Computed values

GeSi4 (#8), under biaxial strain of +1% in the (100) plane, other dimensions fixed | Tersoff (force field) | energy relative to the unstrained cell: 2.866 meV/atom | mean in-plane stress, positive in tension: 2.184 GPa
hcp Mg (#194), relaxed from hcp | DFT-PBE | elastic constant C33: 70.69 GPa | elastic constant C44: 22.07 GPa | energy relative to the P63/mmc structure: -7.91 meV/atom | Poisson's ratio (Hill average): 0.256 | longitudinal speed of sound in a polycrystal: 6.118 km/s | transverse speed of sound in a polycrystal: 3.504 km/s [measured: C33 = 61.6 GPa (hcp, single crystal, 300 K, adiabatic), C44 = 16.5 GPa (single crystal), Poisson's ratio = 0.28 (hcp), longitudinal speed of sound = 5.78 km/s (hcp), transverse speed of sound = 3170 m/s, or 3.17 km/s]
HfS3 (#11), biaxial ε_∥ = +1.5%, (001) plane | LDA (VWN) | calculated smallest direct gap: 1.025 eV [measured: HfS3 (monoclinic ZrSe3-type, P21/m): smallest direct gap = 2.3 eV (nanostructure, UV-vis-NIR absorption)]
SrGa2 (#191) | PET-MAD-S 1.6 (machine-learned potential) (remark: without LO-TO splitting) | top optical phonon: 223 cm⁻¹
GeSi2N4 (#160), 4 GPa | GFN1-xTB (tight binding) | volume: 9.3 Å³ per atom
Al6AsSb5 (#156) | SevenNet-0 (machine-learned potential) | energy of formation: -0.22 eV per atom
Sn6GeSi9 (#160), ε_[11-20] = -1%, uniaxial | DFT-PBEsol | energy relative to the unstrained cell: 0.357 meV/atom | uniaxial stress, positive in tension: -0.512 GPa
Sb2S3, two-dimensional (2D) nanosheet, biaxial in-plane strain ε = -2% | DFT-HSE06 | calculated smallest direct gap: 1.996 eV
Cu2AuSn (#225) | SevenNet-l3i5 (machine-learned potential) | lowest optical phonon at the zone centre (negative if imaginary): 70.25 cm⁻¹
SnZnO2 (#115) | DFT-PBE | volume: 15.9 Å³ per atom
NiNbMo2 (#225) | DFT-r2SCAN | lowest optical phonon at the zone centre (negative if imaginary): 103.4 cm⁻¹
SnGeO2 (#129), under biaxial strain of +3% in the (001) plane, other dimensions fixed | rev-vdW-DF2 (remark: without LO-TO splitting) | top optical phonon: 493 cm⁻¹
PbCaFeTaO6 (#216) | DFT-PBE | density: 8.058 g/cm³
Rh2Al5 (P63/mmc), +0.5% biaxial strain in the (10-10) plane | DFT-PBEsol | density of states within about 0.4 eV of the Fermi level: 0.174 states/eV per atom | energy relative to the unstrained cell: 0.638 meV/atom | mean in-plane stress, positive in tension: 1.375 GPa
rock-salt CaS, 1.5 GPa | DFT-r2SCAN | melting point: 2966 K [measured: CaS (cubic, Fm-3m) at ambient pressure: melting point = 2525 °C]
Ti13Cr8Al9 (#160) | DFT-PBE | lattice constant a: 8.733 Å | lattice constant c: 21.32 Å
B6N5P (#146) | GFN1-xTB (tight binding) (remark: without LO-TO splitting) | top optical phonon: 1098 cm⁻¹
Ba2ScNbO6 (P4/mmm), -3% biaxial strain in the (001) plane | DFT-r2SCAN (remark: doubtful) | mean electron mass: 0.44 electron masses
BaZrNi10 (P6/mmm) | PET-OMat-S (machine-learned potential) | lowest optical phonon at the zone centre (negative if imaginary): 77.11 cm⁻¹
cubic SrTiO3, under uniaxial strain of +1.6% in the [110] direction, other dimensions fixed | DFT-HSE06 | calculated smallest direct gap: 3.523 eV [measured: unstrained SrTiO3 (perovskite, Pm-3m): smallest direct gap = 3.75 eV (ellipsometry)]
MgZn (#221), 7.5 GPa | PET-MAD-S 1.6 (machine-learned potential) (remark: without LO-TO splitting) | top optical phonon: 267 cm⁻¹
zinc-blende GaN (#216), under uniaxial strain of +2.25% in the [001] direction, other dimensions fixed | MACE-MPA-0 (machine-learned potential) | energy relative to the unstrained cell: 4.168 meV/atom | uniaxial stress, positive in tension: 5.134 GPa
Zn2SSe (F-43m) | DFT-PBE | energy of formation: -0.75 eV per atom
PbSnBr4 (#166) | r2SCAN+rVV10 | volume: 34.3 Å³ per atom
AlB4N3As2 (#8) | PBE0@PBE | calculated band gap: 1.88 eV
L12 TaRh3 | DFT-PBEsol | density of states within about 0.2 eV of the Fermi level: 0.519 states/eV per atom | mean Fermi velocity: 5.383 10⁵ m/s | Drude plasma energy (mean over directions): 5.615 eV | resistivity times mean free path, ρλ (mean over directions): 9.741 10⁻¹⁶ Ω m²
Mg2ScTa (#25) | PET-OMat-S (machine-learned potential) | volume: 20.8 Å³ per atom
Ge5Sn (#10) | SevenNet-l3i5 (machine-learned potential) | volume: 25.5 Å³ per atom
AlPO4 (P-421m) | mBJ | calculated band gap: 5.04 eV [measured: AlPO4 (phase not stated): optical gap = 8.1 eV]
Cd3BiNAs2 (#187), 1.5 GPa | DFT-PBE | volume: 26.8 Å³ per atom
VSnSe4 (#164), biaxial ε_∥ = -2.4%, (0001) plane | DFT (LDA) | calculated band gap: 0.00 eV
wurtzite GaAs (P63mc), +3.6% uniaxial strain along [11-20], other dimensions held | Tersoff (force field) (remark: without LO-TO splitting) | top optical phonon: 334 cm⁻¹ [measured: GaAs (P63mc): highest zone-centre phonon = 267 cm⁻¹ (nanostructure, Raman scattering at room temperature)]